Simulation summary

Experiment gives AlN (P63mc) a volume of 10.43 Å³/atom (diffraction).
Q: What does PET-OMAD-S (machine-learned potential) give for B1 AlN?
A: The average volume per atom is 8 Å3/atom.

Q: What does HISS give for substitutional chlorine on the selenium site (site 2 of 2) in Pt3Se4 [R-3m] (site fraction 1/16)?
A: The mean density of states in a window of roughly ±0.4 eV centred on E_F is 0.227 states/eV per atom.

Task: estimate the HSE06+D3(BJ) result for Br substituting for Cl in BaBi4O6Cl2 [I4/mmm] (1 in 4) (remark: doubtful: it includes the strain energy of another functional's geometry).
Answer: substitutional energy 0.2 eV

Task: estimate the r²SCAN result for the (100) surface of Cu2AlTeSe2 [Cmc21] (17.7 Å film).
Answer: mean NN distance 2.395 Å, vertical distance between the film's topmost and bottommost nuclei 16.20 Å and shortest interatomic distance 2.304 Å

Measurements on WB2 (P6/mmm) find a volume of 8.03 Å³/atom (diffraction).
Task: estimate the PBEsol result for AlB2-type WB2.
Answer: average volume per atom 9 Å3/atom

Q: What does HSE06 give for Cu4NiCo(010) [Cm] (slab thickness = 4.9 Å)?
A: The net magnetic moment μ is 0.5 μB/atom.

Task: estimate the r²SCAN result for the neutral nitrogen interstitial in Au9MnMg2 [P4/mmm] (24 atoms/cell).
Answer: mean density of states in a window of roughly ±0.4 eV centred on E_F 0.297 states/eV per atom, spin polarisation of the electronic states near the Fermi level -10.27 %, cell spin magnetic moment 9.223 μB and largest atomic spin magnetic moment 4.433 μB

Task: estimate the HSE06 result for a (100)-oriented film of ZrBaN2 (approximately 10 Å thick, with Sr on the outermost Ba sites).
Answer: electron affinity 1.4 eV

Task: estimate the PBEsol result for AlAg2La8(110) [C2/m] (slab thickness = 14.8 Å).
Answer: mean density of states in a window of roughly ±0.2 eV centred on E_F 1.254 states/eV per atom

Task: estimate the r²SCAN result for WUC2(001) [Pnma] (slab thickness = 5.5 Å).
Answer: surface formation energy 3.2 J/m^2

Q: What does PBEsol give for the (100) surface of SrMg2In6 [Immm] (8.9 Å film)?
A: The mean density of states in a window of roughly ±0.2 eV centred on E_F is 0.490 states/eV per atom.

Task: estimate the r²SCAN result for substitutional zirconium on the tungsten site (11-fold site) in Al3W [C2/m] (with 6.25% zirconium).
Answer: unit-cell parameter a 16.37 Å, b-axis lattice constant 3.640 Å, lattice constant c 8.303 Å, mean dopant-site bond length (CN = 11) 2.820 Å and volumetric strain based on volume per atom 0.924 %

Q: What does HSE06 give for Ga2PSb(110) [I-42d] (slab thickness = 4.1 Å)?
A: The mean NN distance is 2.380 Å, the vertical distance between the film's topmost and bottommost nuclei is 2.999 Å and the shortest interatomic distance is 2.297 Å.

Q: What does LDA give for a 2D slab of HgCa2Br6 [C2/m] (4 layers thick)?
A: The effective mass of electrons is 0.40 m_e.

Task: estimate the r²SCAN result for substitutional mercury on the aluminum site (site 1 of 2) in Al2In5Sb7 [Cm] (site fraction 1/6).
Answer: substitutional energy 0.9 eV

Task: estimate the AM05 result for a neutral Bi vacancy (4-fold site) in KMg4Bi3 [P4/mmm] (32-atom cell).
Answer: cell spin magnetic moment 0.999 μB and largest atomic spin magnetic moment 0.042 μB

Task: estimate the PBEsol result for a neutral nickel-on-iron antisite in Ni4PdCo2Fe [P-4m2] (32-atom supercell, referenced to the pure elements).
Answer: formation enthalpy 0.3 eV

Q: What does LDA give for substitutional antimony on the titanium site in cubic Laves phase Co2Ti (site fraction 1/16) (remark: doubtful: it includes the strain energy of another functional's geometry)?
A: The substitutional energy is 1.1 eV.

Q: What does r²SCAN give for Ag4SiCO6 [Pm]?
A: The ΔH_f is -1.2 eV atom⁻¹.

Q: What does PBEsol give for Co2Sc2Si [C2/c] (remark: without LO-TO splitting)?
A: The highest-frequency Γ mode without LO–TO splitting is 399 1/cm.

Task: estimate the r²SCAN result for AuRhFe2(100) [I4/mmm] (slab thickness = 5.7 Å).
Answer: mean density of states in a window of roughly ±0.2 eV centred on E_F 0.784 states/eV per atom, spin polarisation of the electronic states near the Fermi level -64.06 % and largest atomic spin magnetic moment 3.319 μB

Q: What does HSE06 give for substitutional antimony on the selenium site (site 2 of 5) in Cd8S3Se5 [P3m1] (site fraction 1/15)?
A: The calculated energy gap between occupied and unoccupied states is 0.000 eV.

Task: estimate the HSE06 result for Pb7S5Se2 [C2/m].
Answer: calculated largest energy gap near the Fermi level 0.802 eV and calculated energy gap between occupied and unoccupied states 0.802 eV

Task: estimate the LDA result for Sb8Se3 [C2/m].
Answer: mean density of states in a window of roughly ±0.4 eV centred on E_F 0.177 states/eV per atom